Simulation summary

Experimentally, RuSi (P213) has a band gap of 0.31 eV (activated resistivity).
Task: estimate the AM05 result for FeSi-type ruthenium monosilicide (space group P213).
Answer: calculated largest gap near EF 0.245 eV and calculated energy of the lowest unoccupied state relative to the highest occupied state 0.245 eV

Task: estimate the PET-MAD-S 1.6 (machine-learned potential) result for monoclinic GaAlSbAs (space group Pm).
Answer: mixing enthalpy with respect to R3m GaAlSb2 and R3m GaAlAs2 31.50 meV atom⁻¹

Task: estimate the DFT (PBEsol) result for tetragonal WRuO4(100) surface (space group P-421m) (9.5 Å slab).
Answer: specific surface energy 1.50 J m-2

Task: estimate the HSE06@PBE result for orthorhombic SnSi2Ge3(010) surface (space group Imm2) (12.3 Å slab, dangling bonds saturated with H).
Answer: ionization energy 4.51 eV

Q: What does DFT (LDA) give for the (11-20) surface of Al2NP (space group P3m1) (3.5 Å film) (remark: doubtful: it includes the strain energy of another functional's geometry)?
A: The specific surface energy is 0.68 J m-2.

Task: estimate the DFT (PBE) result for the (001) surface of Ta2VC3 (space group Immm) (9.2 Å film).
Answer: work function 4.03 eV

Measurements on PbSe (Fm-3m) find a volume of 28.45 Å³/atom (120 K, diffraction).
Q: What does DFT (LDA) give for clausthalite (lead selenide)?
A: The V/N is 27.0 Å^3/atom.

Q: What does DFT (PBEsol) give for the (001) facet of monoclinic HfTiO4 (hafnium titanate) (space group P21) (10.1 Å slab)?
A: The mean nearest-neighbour distance is 1.969 Å, the vertical distance between the film's topmost and bottommost nuclei is 9.333 Å and the shortest interatomic distance is 1.898 Å.

Measurements on SnSe (Fm-3m) find a volume of 27.27 Å³/atom (diffraction).
Q: What does PET-MAD-S 1.6 (machine-learned potential) give for rock-salt tin selenide?
A: The V/N is 27.4 Å^3/atom.

In experiments on FePt (P4/mmm), the volume is 13.70 Å³/atom (diffraction).
Q: What does MEAM (force field) give for L10 iron platinum (space group P4/mmm)?
A: The V/N is 13.3 Å^3/atom.

Q: What does DFT (r2SCAN) give for orthorhombic Si2GeO6 (space group C222) (remark: doubtful: it includes the strain energy of another functional's geometry)?
A: The ΔHf is -2.58 eV atom⁻¹.

Task: estimate the hybrid DFT (HSE06) result for a sheet of AuScSSe (space group P3m1) (3 layers) (remark: doubtful: the run may have ended in a false, metastable or unconverged electronic or spin state).
Answer: ionization energy 5.58 eV